First-principles data

When Zr2CN in R-3m is calculated with r²SCAN, the formation energy is -1.6 eV/atom. We ran SevenNet-l3i5 (machine-learned potential) on Mg3Al2O6 in R3m and found that its bulk modulus K is 155 GPa. When TiNbSi4 (110) in F222 (t_film = 4.1 Å) is calculated with r²SCAN+SOC, the WF is 4.1 eV. When a neutral In-on-Pt antisite in LaPt4In in F-43m (24-site supercell) is calculated with PBE, the DOS within ~0.4 eV of EF is 0.476 states/eV per atom. When Mg2SiO4 in Fd-3m is calculated with PBEsol, the length of lattice vector a is 8.098 Å, the mass density is 3.519 g/cm³, the mean distance to the closest neighbouring atom is 1.791 Å and the average distance d_avg from Si to the 4 nearest atoms is 1.680 Å. In experiments on it, a = 8.071 Å (ringwoodite) and the density is 3.56 g/cm³ (spinel, 298 K). We ran LDA on a sheet of 1T-TiSe2 in P-3m1 (1 layer) and found that its DOS within ~0.2 eV of EF is 0.330 states/eV per atom. When HfGeO4 in Cmmm is calculated with MACE-MPA-0+D3(BJ) (machine-learned potential), the cell volume per atom is 11 A^3/atom. Experimentally, HfGeO4 (I41/a) has a volume of 10.34 Å³/atom (diffraction). We ran PBEsol on hexagonal diamond Si (10-10) in P6_3/mmc (film thickness: 13.3 Å, termination: H) and found that its conduction band minimum below the vacuum level is 3.9 eV.